First-principles data

Ca₂NdMg₄Ge₄ (Imm2, no. 44); r²SCAN; average volume per atom 22.6 A^3/atom
KPrTe₂ (R3̄m, no. 166); r²SCAN+rVV10; average volume per atom 37.5 A^3/atom [expt.: volume = 37.21 Å³/atom (diffraction)]